Simulation summary

We ran r2SCAN on ScRe3B4 (space group P63/m) (treated as non-magnetic) and found that its average volume per atom is 10.7 Å3/atom.

When Bi2O2(SeO3) (space group Cmc21) is calculated with r2SCAN, the average volume per atom is 15.4 Å3/atom. Experimentally, Bi2O2(SeO3) (Aem2) has a volume of 15.91 Å³/atom (293 K, diffraction).